{"formula": "FePd (iron palladium)", "sg": "Pm-3m", "xc": "PBE", "remark": "not the ground state", "density of states within about 0.2 eV of the Fermi level [states/eV per atom]": 1.415, "mean Fermi velocity [10⁵ m/s]": 2.769, "spin polarisation near the Fermi level [%]": -84.65, "largest spin moment on one atom [μB]": 3.090, "energy relative to the CuPt type structure [meV/atom]": 47.37, "experiment": "FePd (CuAuI type, P4/mmm): ordered moment = 2.85 μB (for Fe)"}
{"formula": "CrW7N8", "sg": "P3m1", "xc": "SevenNet-l3i5 (machine-learned potential)", "shear modulus (Hill average) [GPa]": 125.3, "Young's modulus (Hill average) [GPa]": 314.5, "elastic constant C11 [GPa]": 344.7, "elastic constant C12 [GPa]": 115.4, "elastic constant C13 [GPa]": 116.7, "elastic constant C33 [GPa]": 595.5}
{"formula": "NbHf2Sc", "sg": "Pmm2", "case": "+0.75% (001) biaxial strain", "xc": "PBE", "density of states within about 0.2 eV of the Fermi level [states/eV per atom]": 0.943, "mean Fermi velocity [10⁵ m/s]": 2.872, "energy relative to the unstrained cell [meV/atom]": 1.113, "mean in-plane stress, positive in tension [GPa]": 1.302}
{"formula": "MnSe", "sg": "R-3m", "case": "at 2 GPa", "xc": "PET-OMat-S (machine-learned potential)", "volume [Å³/atom]": 19, "experiment": "MnSe (P63mc) at ambient pressure: volume = 24.70 Å³/atom (diffraction)"}
{"formula": "cristobalite-like boron phosphate", "xc": "r²SCAN", "shear modulus (Hill average) [GPa]": 65.83, "Young's modulus (Hill average) [GPa]": 147.2, "elastic constant C11 [GPa]": 159.1, "elastic constant C12 [GPa]": -38.87, "elastic constant C13 [GPa]": 50.73}
{"formula": "GeBi2S2Te2", "sg": "R3m", "case": "under an applied pressure of 0.5 GPa", "xc": "LDA", "volume [Å³/atom]": 26}
{"formula": "NiCo2Fe3B2", "sg": "P2_1", "xc": "PBE", "lattice constant a [Å]": 4.415, "lattice constant b [Å]": 5.265, "lattice constant c [Å]": 6.614, "β of the conventional cell [°]": 90.40}
{"formula": "In3GaP4", "sg": "P-43m", "xc": "LAK", "remark": "doubtful: it includes the strain energy of another functional's geometry", "energy relative to the Amm2 order [meV/atom]": -8.340}
{"formula": "GeSi7C7Sn", "sg": "P3m1", "case": "uniaxial [0001] strain of +1%, laterally clamped", "xc": "PBE", "density of states within about 0.4 eV of the Fermi level [states/eV per atom]": 0.143}
{"formula": "Si2GeSn", "sg": "P3m1", "case": "-2.25% uniaxial strain parallel to [1-100]", "xc": "PBEsol", "volume [Å³/atom]": 24}
{"formula": "1T-germanium diselenide", "case": "lattice fixed to that of SnSe2", "xc": "optB88-vdW", "mean Fermi velocity [10⁵ m/s]": 3.165}
{"formula": "SnHfSr2O6", "sg": "Fm-3m", "xc": "r2SCAN+rVV10", "volume [Å³/atom]": 14}
{"formula": "Ruddlesden-Popper MnSr2O4", "case": "-2% uniaxial strain parallel to [110]", "xc": "r²SCAN", "volume [Å³/atom]": 13, "experiment": "unstrained MnSr2O4 (I4/mmm): volume = 12.80 Å³/atom (diffraction)"}
{"formula": "GeSi7", "sg": "P-4m2", "case": "-2% biaxial strain in the (001) plane", "xc": "GW (G0W0 from PBE)", "calculated smallest direct gap [eV]": 1.239}
{"formula": "In2Sb2Se3Te3", "sg": "Cm", "xc": "r2SCAN+rVV10", "remark": "doubtful: it includes the strain energy of another functional's geometry", "formation energy [eV/atom]": -0.3}
{"formula": "H4CoO2BrCl", "sg": "Cm", "case": "spin-restricted", "xc": "LDA+U", "remark": "doubtful: it relaxed to a cell whose proportions differ from the given one's by over 8%", "calculated band gap [eV]": 0.0}